{"compound": "SrCaNiGa", "space_group": "R3m", "method": "HSE06", "calculated band gap [eV]": 0.0}
{"compound": "trigonal Cs2AgRhCl6", "space_group": "P-3m1, trigonal", "method": "DD-RSH-CAM", "calculated band gap [eV]": 5.1}
{"compound": "La2TaNbO8", "space_group": "Cm", "method": "r2SCAN", "calculated band gap [eV]": 3.5}
{"compound": "half-Heusler CuMgSb", "method": "HSE06", "calculated band gap [eV]": 0.0}
{"compound": "orthorhombic TiVW2N4", "space_group": "Amm2, orthorhombic", "method": "AM05", "calculated band gap [eV]": 0.0}
{"compound": "LuCuGe", "space_group": "P63/mmc", "method": "HSE12s+SOC", "calculated band gap [eV]": 0.0}
{"compound": "cubic Ba2LaBiO6", "space_group": "Fm-3m, cubic", "method": "B1WC", "calculated band gap [eV]": 4.0, "experiment": "Ba2LaBiO6 (C2/m): band gap 1.6 eV (optical absorption)"}
{"compound": "trigonal Pt9Al2Ga", "space_group": "P-3m1, trigonal", "method": "HSE06", "calculated band gap [eV]": 0.0}
{"compound": "monoclinic BaAgIBr2", "space_group": "C2/m, monoclinic", "method": "r2SCAN", "calculated band gap [eV]": 3.2}
{"compound": "MoSi2-type Ti2Pd", "space_group": "I4/mmm", "method": "HSE06", "calculated band gap [eV]": 0.0}
{"compound": "rhombohedral CaNiF6", "space_group": "R-3, rhombohedral", "method": "DD-r²SCANH", "calculated band gap [eV]": 6.7}
{"compound": "tetragonal CaCuRuGe2", "space_group": "I-4m2, tetragonal", "method": "HSE06", "calculated band gap [eV]": 0.0}
{"compound": "rhombohedral HfZrMoN2", "space_group": "R3m, rhombohedral", "method": "HSEsol", "calculated band gap [eV]": 0.0}
{"compound": "MnNi5", "space_group": "Cmmm", "system": "+3.38% shear strain between [100] and [010]", "method": "PBEsol", "calculated band gap [eV]": 0.0}
{"compound": "cubic Sr6SnGeNF", "space_group": "F-43m, cubic", "system": "fixed Sr6SnPbNF cell", "method": "evGW0@r²SCAN", "calculated band gap [eV]": 0.5}
{"compound": "costibite cobalt antimony sulfide", "method": "HSE06", "remark": "doubtful", "calculated band gap [eV]": 0.7, "experiment": "CoSbS (Pbca): band gap 0.69 eV (undoped, from high-temperature resistivity, Arrhenius fit of resistivity)"}
{"compound": "orthorhombic GaAl2As2Sb", "space_group": "Imm2, orthorhombic", "system": "(010) plane strained biaxially by +1.2%", "method": "PBEsol", "calculated band gap [eV]": 1.0}
{"compound": "chalcopyrite cadmium tin arsenide", "system": "(110) plane strained biaxially by +1.6%", "method": "HSE06", "calculated band gap [eV]": 0.2, "experiment": "unstrained CdSnAs2 (chalcopyrite, I-42d): band gap 0.26 eV (298 K)"}
{"compound": "tetragonal ordered Ir3Si0.5Ge0.5", "space_group": "I-42m, tetragonal", "system": "uniaxial strain ε = +0.75% along [001]", "method": "HSE06", "calculated band gap [eV]": 0.0}
{"compound": "orthorhombic Ca2Cu2Sn", "space_group": "Cmmm, orthorhombic", "method": "HSE06", "calculated band gap [eV]": 0.0}
{"compound": "orthorhombic ordered Ta1.5Nb1.5Pt", "space_group": "Pmm2, orthorhombic", "method": "r²SCAN+D3(BJ)-ATM", "calculated band gap [eV]": 0.0}
{"compound": "Hf4Sn2Bi3Sb3", "space_group": "Fmm2", "method": "BEEF-vdW", "calculated band gap [eV]": 0.0}
{"compound": "Pb4HgZnTe6", "space_group": "P3m1", "method": "B3LYP", "calculated band gap [eV]": 1.2}
{"compound": "rhombohedral Sc2ZnO4", "space_group": "R3m, rhombohedral", "method": "r2SCAN", "calculated band gap [eV]": 3.2}
{"compound": "tetragonal magnesium sulfide (MgS)", "space_group": "P42/mnm, tetragonal", "method": "HSE06", "calculated band gap [eV]": 4.5}
{"compound": "Mg2CdO3", "space_group": "P-3m1", "system": "+1.6% biaxial strain in the (10-10) plane, other dimensions held", "method": "mBEEF", "calculated band gap [eV]": 2.5}
{"compound": "orthorhombic WAsO4", "space_group": "Amm2, orthorhombic", "method": "HSE12s", "calculated band gap [eV]": 0.0}
{"compound": "cubic Cs2NaCaF6", "space_group": "Fm-3m, cubic", "system": "P = 6 GPa", "method": "HSE12s", "calculated band gap [eV]": 0.0}
{"compound": "hexagonal WSnS2Se2", "space_group": "P-6m2, hexagonal", "method": "HSE06+D3(BJ)", "calculated band gap [eV]": 0.0}
{"compound": "orthorhombic CsAlSeS", "space_group": "Ama2, orthorhombic", "method": "TPSSh", "calculated band gap [eV]": 4.0}
{"compound": "trigonal W2MoGeC4", "space_group": "P3m1, trigonal", "method": "HSE12s+SOC", "calculated band gap [eV]": 0.0}
{"compound": "Sn2MoSiO6", "space_group": "R3", "method": "SCAN+rVV10", "calculated band gap [eV]": 0.0}